Compound	Symmetry	measured	Functional	Mean atomic volume [Å3/atom]
hexagonal HfI3	P-62m, no. 189	-	HSE	45.9
LaCu2Sn2	P4/nmm	volume 20.94 Å³/atom (diffraction)	r²SCAN	21.5
orthorhombic VCoB3	Cmcm, no. 63	volume 7.95 Å³/atom (diffraction)	GGA-PBE	7.8
C15 NbBe2	-	-	r²SCAN	11.6
orthorhombic BiVO4	Amm2, no. 38	BiVO4 (Pbcn): volume 13.51 Å³/atom (diffraction)	GGA-PBE	25.1
trigonal LaTiNbO6	P312, no. 149	-	r²SCAN	13.5
rhombohedral KSc(SO4)2	R3, no. 146	-	PBE0	14.5
Li7SnGe	Cmmm	-	GGA-PBE	16.5
orthorhombic Sr2Cu3O5	Immm, no. 71	-	r²SCAN	12.4
huntite-type YGa3(BO3)4	-	-	r²SCAN	9.6
orthorhombic Sr2SiSe4	Pnma, no. 62	-	HSEsol	31.1
monoclinic SrNi2O4Br	P21/m, no. 11	-	r2SCAN+rVV10	15.7